DFT results

r2SCAN gives Se substituting for N (site 1 of 4) in Sr2TaN3 (space group C2/c) (1 in 12) a substitution energy of 1.74 eV. AM05 predicts that a neutral copper antisite on the palladium site (Cu_Pd) (site 5 of 5) in CuPd₁₄Ta (space group P4/mmm) (32-atom supercell) has a density of states within about 0.4 eV of the Fermi level of 1.015 states/eV per atom. LDA predicts that an iridium substitutional on yttrium (Ir_Y) in AlB2-type yttrium diboride (space group P6/mmm) (substituted fraction x = 1/8) has a substitution energy of 1.33 eV. r2SCAN predicts that the (100) surface of AgK₄Cl₅ (space group I4) (d_slab = 19.1 Å) has a theoretical smallest direct gap of 3.788 eV. r2SCAN predicts that Nb substituting for Ta in TaRh (space group P21/m) (1 in 16) has a lattice constant a of 2.830 Å, a lattice constant b of 4.586 Å, a lattice constant c of 4.902 Å, a mean distance from the doped site to its 12 nearest neighbours of 2.849 Å and a change in volume per atom of -0.015 %. r2SCAN gives the (110) surface of Co₃ZrHf₂ (space group P4/mmm) (d_slab = 6.6 Å) a theoretical band gap of 0.00 eV. rVV10 gives TiHf₃S₄Se₄ (space group Cm) an energy of formation of -1.42 eV/atom. HSE06 gives the (010) surface of Al₂Te₃ (aluminum telluride) (space group Cc) (d_slab = 19.0 Å) an ionization energy of 5.55 eV. r2SCAN gives a zinc substitutional on cobalt (Zn_Co) in CoZr₆Si₂ (space group P31m) (substituted fraction x = 1/6) a density of states within about 0.4 eV of the Fermi level of 0.972 states/eV per atom. PET-OMat-S (machine-learned potential) predicts that Ga₄RhLaGe₂ (space group P4/mmm) has a volume of 19.6 Å³/atom. HSE06 gives AgCu2BiSe4 (space group Fmm2) a theoretical band gap of 0.00 eV. r2SCAN predicts that TiNb3S6 (space group P6322) has a density of states within about 0.4 eV of the Fermi level of 0.298 states/eV per atom, a spin polarisation near the Fermi level of 82.55 % and a largest spin moment on one atom of 0.846 μB. PET-OMat-S (machine-learned potential) predicts that a bismuth substitutional on tin (Bi_Sn) (site 1 of 3) in Sn₅S₈Se₂ (space group P3̄m1) (substituted fraction x = 1/15) (remark: doubtful: it includes the strain energy of another functional's geometry) has a substitution energy of 1.13 eV. PBEsol+DMFT predicts that an aluminum substitutional on iron (Al_Fe) in AuPd₂Fe (space group P4/mmm) (substituted fraction x = 1/8) has a largest lasting moment of a d shell in the paramagnet of 2.868 μB and a largest instantaneous moment of a d shell of 2.995 μB. PBEsol+DMFT gives the (110) surface of SnFe₅ (space group C2/m) (d_slab = 14.2 Å) a theoretical band gap of 0.00 eV. Experimentally, HfO2 (phase not stated) has a band gap of 6.0 eV (gate oxide). GW (G0W0 from r²SCAN) predicts that Co substituting for Hf in cotunnite HfO2 (space group Pnma) (25% Co) (remark: doubtful: the cells may be in different spin or electronic states, so their differences needn't come from the stated change) has a theoretical widest gap near the Fermi level of 1.441 eV and a theoretical gap between filled and empty levels of 1.441 eV. SevenNet-l3i5 (machine-learned potential) gives the (001) surface of BaAsF (space group Cmcm) (d_slab = 6.5 Å) a surface energy of 0.34 J/m2. HSE06+D3 predicts that a two-dimensional crystal of Ga₅InSe₅S (space group Cm) (2-layer slab) has a mean distance to the nearest neighbour of 2.439 Å, a height between the outermost atoms of 13.20 Å and a mean spacing of the layers of 8.235 Å. WC predicts that S substituting for Se (site 1 of 4) in Zn3In2Se6 (space group R3) (1 in 18) (remark: doubtful: it includes the strain energy of another functional's geometry) has a substitution energy of -0.18 eV. In the lab, Te (P3121) shows a work function of 4.95 eV. r²SCAN+D3(BJ)+SOC predicts that the (311) surface of Te (space group Pm-3m) (10.5 Å film) has a work function of 4.85 eV. r2SCAN gives a neutral phosphorus antisite on the cobalt site (P_Co) in RuCoP₂ (space group P2₁/m) (32-atom supercell, elemental reference states) a defect formation energy of 2.89 eV. PBEsol gives the (110) surface of IrMnHf₂ (space group P4/mmm) (d_slab = 11.2 Å) a net moment of 0.25 μB/atom. PBEsol gives an erbium substitutional on aluminum (Er_Al) in Al₂Ga₂N₃P (space group Cmm2) (substituted fraction x = 1/8) a net spin moment of the cell of 3 μB and a largest spin moment on one atom of 2.776 μB. PBEsol predicts that a germanium substitutional on aluminum (Ge_Al) (14-fold site) in Al₂CuIr (space group Cmme) (substituted fraction x = 1/24) has a density of states within about 0.4 eV of the Fermi level of 0.154 states/eV per atom. HSEsol predicts that an iodine substitutional on bromine (I_Br) in a sheet of YFBr₂ (substituted fraction x = 1/18) has an electron affinity of 3.36 eV. HSE06+D3 predicts that a sheet of TeS2 (space group C2) (2 layers) has an electron affinity of 3.64 eV. r2SCAN gives the (0001) surface of W₃Ti₂ (space group R3̄m) (d_slab = 13.7 Å) a theoretical band gap of 0.00 eV. r2SCAN gives a palladium substitutional on copper (Pd_Cu) in SnIn₂CuAu₂ (space group P4̄m2) (substituted fraction x = 1/4) a substitution energy of -0.62 eV. HSE06 predicts that the (112̄0) surface of Sn₂PbSe₂Te (space group P3m1) (d_slab = 8.6 Å) has a theoretical smallest direct gap of 1.517 eV. In the lab, bulk LaVO4 (monoclinic monazite, P21/c) shows a band gap of 3.5 eV (powder). HISS gives the (001) surface of LaVO4 (space group I41/a) (8.9 Å film) a theoretical band gap of 5.29 eV. HSE06 predicts that a cadmium substitutional on zinc (Cd_Zn) (site 1 of 2) in Zn₂MgTe₃ (space group P2₁) (substituted fraction x = 1/8) (remark: doubtful: it includes the strain energy of another functional's geometry) has a substitution energy of 0.08 eV. GAM gives the (112̄0) surface of CoSrAsO₆ (space group P312) (d_slab = 9.7 Å) a net moment of 0.22 μB/atom.